Simulation summary

cubic Fe2MnGa (Fm-3m) by r2SCAN+D3 -> V/N 12.5 A^3/atom
cubic HgCr2S4 (Fd-3m) by vdW-DF3-opt2 (remark: without LO-TO splitting) -> highest Γ-point phonon frequency 369 1/cm
cubic NaBrO3 (P213) by r2SCAN+D4 -> εs 5.8 [experimental value: static permittivity = 5.7 (298 K, constant stress, at 1 kHz)]
antifluorite Mg2Si by r2SCAN0 -> computed VBM–CBM gap 1.29 eV [experimental value: band gap = 0.77 eV (cubic)]
2H-WSe2 by r2SCAN+D4 -> lattice parameter a 3.303 Å, cell parameter along the c axis 13.226 Å [experimental value: a = 3.28, c = 12.98 Å (hexagonal)]
matlockite-type BaClF (P4/nmm) by revPBE+D3 -> bulk elastic modulus 41 GPa [experimental value: bulk modulus = 62 GPa]
chalcopyrite CuAlS2 (I-42d) by rVV10 -> elastic tensor component C33 112 GPa, elastic tensor component C44 48.2 GPa, elastic tensor component C66 47.8 GPa
hexagonal SmPd2Al3 (P6/mmm) by optB88-vdW -> E_form -0.86 eV/atom
cubic ScAu (Pm-3m) by r²SCAN -> cohesive energy 4.56 eV/atom
orthorhombic SbF3 (Ama2) by revPBE+D3 -> V/N 17.0 A^3/atom [experimental value: volume = 16.76 Å³/atom (diffraction)]
BeI2 (I41/acd) by optB86b-vdW -> V/N 32.6 A^3/atom [experimental value: volume = 33.01 Å³/atom (diffraction)]
orthorhombic Cs2HgSn3Se8 (P212121) by B3LYP (remark: it relaxed far from the starting structure) -> V/N 42.0 A^3/atom [experimental value: volume = 33.20 Å³/atom (293 K, diffraction)]